Computed values

tetragonal YSc2SiC (P4/mmm) by PBEsol => bulk modulus B 106 GPa
tetragonal LaCu2Ga2 (P4/nmm) by MACE-MPA-0 (machine-learned potential) => minimum optical phonon frequency ω_min at the Γ point (imaginary modes negative) 50.19 1/cm
rhombohedral IrCu4Al2 (R-3m) by SevenNet-0 (machine-learned potential) => G_H 30.93 GPa, Young's modulus E in the Hill approximation 84.22 GPa, stiffness matrix element C11 139.2 GPa, stiffness matrix element C12 79.23 GPa, stiffness matrix element C13 68.74 GPa, stiffness matrix element C33 211.7 GPa
C11H12FIN4O3 (P1) by TASK (remark: doubtful) => conduction-band effective mass 2.42 m_e
rhombohedral Ga2SeTe2 (R3m) by rev-vdW-DF2 => volume 26 Å^3/atom
InP3N4 (Cm) by r2SCAN-L => volume 15 Å^3/atom
rhombohedral Cu2RhI6 (R-3) by PBEsol => D(E) averaged from about 0.2 eV below to about 0.2 eV above E_F 1.110 states/eV per atom
triclinic C16H8N2 (P-1), at 4 GPa by r2SCAN+D3(BJ) => conduction-band effective mass 1.40 m_e
rhombohedral Li3MoO3H3 (R3) by vdW-DF => stiffness matrix element C33 66.83 GPa, stiffness matrix element C44 12.60 GPa, polycrystalline Poisson's ratio ν (Hill average) 0.304, longitudinal sound speed in the polycrystalline material 5.141 km s⁻¹, polycrystalline transverse sound velocity 2.728 km s⁻¹, Debye temperature from elastic constants 413.2 K
tetragonal CeCu2Si2 (I4/mmm) by r2SCAN => volume 16 Å^3/atom [measured: volume = 16.59 Å³/atom (198 K, diffraction)]
Cs3RuO4 (I4/mmm) by PBEsol => formation energy -1.3 eV/atom
trigonal InAl3SbAs3 (P3m1), +2% biaxial strain in the (0001) plane, other dimensions held by PBEsol (remark: doubtful: the gap is so narrow that the bands may be inverted) => m_h* (harmonic average over directions) 0.153 m_e
orthorhombic Cu2GeSe3 (Cmc21), -1% biaxial strain in the (010) plane by HSE06 => longest Cu bond length in the first coordination shell 2.439 Å, out-of-plane strain ε_⊥ for the (010) orientation 0.795 %
trigonal Rh5Co (P-3m1), +0.5% biaxial strain in the (0001) plane by rVV10 => theoretical band-gap energy 0.0 eV
monoclinic BaSr2Mg3O6 (C2) by r2SCAN+rVV10 => volume 16 Å^3/atom
cubic NbV4Rh (F-43m), +3% uniaxial strain along [001], other dimensions held by PBEsol => theoretical band-gap energy 0.0 eV
triclinic Ba8Cd3Cu3Zn2 (P1) by r2SCAN => volume 36 Å^3/atom
monoclinic PdAu2F5 (C2/m), -1% uniaxial strain along [100] by r2SCAN+D3(BJ) => elastic strain energy 0.595 meV/atom, tension-positive uniaxial stress -1.151 GPa
rhombohedral NaCdF3 (R3c), +2% uniaxial strain along [11-20] by LAK => median optical excitation energy 12.59 eV
orthorhombic KRb3I4 (Cmmm) by PBEsol => formation energy -1.6 eV/atom
monoclinic Co3Cu3Sn2 (Pm) by MACE-MPA-0 (machine-learned potential) (remark: doubtful: it relaxed to a cell whose proportions differ from the given one's by over 8%; without LO-TO splitting) => top zone-centre optical mode 234 1/cm
monoclinic W2V2S5Te3 (Pm), -2.25% biaxial strain in the (100) plane, other dimensions held by r2SCAN+D3(BJ) => D(E) averaged from about 0.4 eV below to about 0.4 eV above E_F 0.510 states/eV per atom, elastic strain energy 7.855 meV/atom, mean in-plane normal stress in the tension-positive convention -2.776 GPa
Ag2ScSbSe4 (Cmme) by PET-MAD-S 1.6 (machine-learned potential) => G_H 21.71 GPa, Young's modulus E in the Hill approximation 58.74 GPa, polycrystalline Poisson's ratio ν (Hill average) 0.353, longitudinal sound speed in the polycrystalline material 3.898 km s⁻¹, polycrystalline transverse sound velocity 1.857 km s⁻¹, Debye temperature from elastic constants 218.6 K
triclinic C7H7IO4 (P-1) by HSE06+D3 => theoretical E_g^dir 3.472 eV
Ba2CdF6 (I4/mmm) by HSE06 => formation energy -3.4 eV/atom
orthorhombic MoCu3S4 (Ima2) by HSE06 => D(E) averaged from about 0.4 eV below to about 0.4 eV above E_F 0.219 states/eV per atom
tetragonal CoMn3 (P4/nmm) by BEEF-vdW => magnetization M 0.0 μB/atom
tetragonal Rb2O8IBr (I-4m2), on the lattice of Cs2O8IBr by r2SCAN => theoretical band-gap energy 3.2 eV
In5GaNAs5 (Cm), at 4 GPa by r2SCAN => D(E) averaged from about 0.4 eV below to about 0.4 eV above E_F 0.088 states/eV per atom
In2NbVO8 (P2) by LAK => theoretical E_g^dir 2.468 eV
trigonal MnFe3Al2 (P-3m1) by r2SCAN => magnetization M 1.6 μB/atom
tetragonal Ag3TlGa2Te6 (I-4) by r2SCAN => bulk modulus B 43 GPa